Sn$_{4}$GeSeTe$_{4}$ (R3m), (11$\bar{2}$0) surface plane, 8.8 Å film by LDA => ionization energy 4.94 eV
ZrGeTe (P4/nmm), (100) surface plane, 15.5 Å film by PBEsol => mean nearest-neighbour (NN) spacing 2.808 Å, film thickness measured between the outermost atomic centers 13.80 Å, shortest interatomic distance d$_{min}$ 2.642 Å
hexagonal La$_{2}$O$_{3}$ (P$\bar{3}$m1), La$_{\mathrm{i}}^{0}$ center, 30-atom cell by HSE06 (remark: doubtful) => net spin magnetic moment per cell 0.000 Bohr magnetons, largest atomic spin magnetic moment 0.000 Bohr magnetons
HfTa$_{2}$O$_{6}$ (P$\bar{3}$m1), (10$\bar{1}$0) surface plane, 12.6 Å film by RPBE => work function 2.89 eV
Sn$_{4}$C$_{3}$Ge (R3m), Sn$_{\mathrm{Ge}}^{0}$ center, 32-atom cell, from the pure elements by r2SCAN => ΔE$_{f}$ 1.09 eV
TiMo$_{7}$N$_{8}$ (P3m1), H$_{\mathrm{i}}^{0}$ center, 32-atom cell by r2SCAN => density of states within about 0.4 eV of the Fermi energy 0.404 states/eV per atom
zinc-blende SiC, (110) surface plane, 20.1 Å film, hydrogen-capped by PBEsol => ionization energy 5.04 eV
alpha-KHF$_{2}$, (100) surface plane, 11.2 Å film by PBEsol => conduction band minimum below the vacuum level 1.42 eV
Cu (Fm-3m), (110) surface, 6.3 Å film by PBEsol => work function 4.46 eV [observed: work function 4.48 eV (single crystal, (110) face, photoelectric yield)]
CuInSe2 (R3m) by PET-MAD-S 1.6 (machine-learned potential) => average volume per atom 24.4 Å³ per atom [observed: CuInSe2 (I-42d): volume 24.24 Å³/atom (diffraction)]
ordered Ge$_{0.5}$Si$_{0.5}$O$_{2}$ (C222$_{1}$), (110) surface plane, 5.1 Å film by MACE-MPA-0 (machine-learned potential) => surface energy γ 0.55 J/m²
TaC (F-43m), (110) surface, 8.4 Å film by PW91 => work function 4.15 eV [observed: TaC (Fm-3m): work function 3.8 eV]
PtS$_{2}$ (P$\bar{3}$m1), sheet, 3 layers by LDA (VWN) => calculated direct band gap 1.029 eV
NbMoV8Si6 (I-42m) by PBEsol => average volume per atom 13.2 Å³ per atom
Sr$_{2}$HfZrO$_{6}$ (P4/mmm) by PBE0@PBE => calculated E$_{gap}$ 6.09 eV
YNi5 (P6/mmm) by vdW-DF-cx => density of states within about 0.4 eV of the Fermi energy 1.120 states/eV per atom, electron spin polarization in an energy window around E$_{F}$ -22.20 %, largest atomic spin magnetic moment 0.274 Bohr magnetons
Sc$_{2}$ZnAl (Fm$\bar{3}$m), (110) surface plane, 9.4 Å film by PBEsol => surface energy γ 1.49 J/m²
ordered Mg$_{0.75}$Zn$_{0.25}$F$_{2}$ (C2/m) by PBE (remark: doubtful: it includes the strain energy of another functional's geometry) => ΔH$_{f}$ -3.20 eV/atom
CdSnP2 (P3m1), (11-20) surface, 8.3 Å film by WC => ionization energy 5.09 eV
Fe$_{2}$Si (I4/mmm), (001) surface plane, 17.6 Å film by LDA => work function 4.56 eV
ordered W$_{0.5}$Mo$_{0.5}$Te$_{2}$ (C2/m), sheet, 2 layers by PBE0@PBE => calculated E$_{gap}$ 2.05 eV
In$_{2}$GaAlO$_{6}$ (Cm), v$_{\mathrm{O}}^{0}$ center (site 1 of 6), 30-atom cell, from the pure elements by PBEsol => ΔE$_{f}$ 4.25 eV
ordered Zn$_{0.75}$Cd$_{0.25}$O (P$\bar{4}$3m) by PBE => bulk modulus K 118 GPa
Na$_{2}$HgO$_{2}$ (I4/mmm), (110) surface plane, 7.4 Å film by PBE => calculated E$_{gap}$ 1.87 eV
Be3CS (P3m1), neutral O interstitial, under -1.2% of biaxial strain in the (0001) plane (on the ordered crystal's own axes), 35-atom cell by PBE0@PBE => calculated widest band gap in the vicinity of the Fermi level 3.344 eV, calculated HOMO-LUMO energy gap ΔE$_{HL}$ 3.344 eV
m-ZrO$_{2}$, (001) surface plane, 7.8 Å film by rigid-ion Morse (force field) => surface energy γ 2.51 J/m² [observed: ZrO2 (monoclinic, P21/c): mean surface energy 3.4 J/m² (surface enthalpy, anhydrous surface, averaged over facets, calorimetry on nanoparticles)]
CaHCl (P6$_{3}$/mmc), (11$\bar{2}$0) surface plane, 3.8 Å film by PBE+D3(BJ) => conduction band minimum below the vacuum level 2.51 eV
ordered Ga$_{0.2}$Al$_{0.8}$, (001) film, about 12 Å thick ({311} on the underlying cubic axes), with In for the outermost Al by PBEsol => mean nearest-neighbour (NN) spacing 2.818 Å, distance between the outermost atomic planes 11.46 Å, shortest interatomic distance between a substituted site and the remainder of the film 2.916 Å
InGa$_{3}$Se$_{2}$S$_{2}$ (P3m1), S$_{\mathrm{In}}^{0}$ center, 32-atom cell by HSE06@PBE (remark: doubtful) => calculated widest band gap in the vicinity of the Fermi level 0.925 eV
ordered Sc$_{0.6}$Al$_{0.4}$N (I4/mmm), (110) surface plane, 8.7 Å film by PET-MAD-S 1.6+D3(BJ) (machine-learned potential) => surface energy γ 1.55 J/m²
tetradymite-type Sb$_{2}$SeTe$_{2}$, sheet, 1 layer by PBE+D3(BJ) => calculated direct band gap 0.935 eV [observed: bulk Sb2SeTe2 (R-3m): band gap 0.34 eV (296 K, optical transmission)]
rutile TiO$_{2}$, (100) surface plane, 6.9 Å film by rSCAN => ionization energy 8.26 eV [observed: TiO2 (P42/mnm): ionisation energy 7.36 eV (single crystal, (001) face, photoelectron spectroscopy)]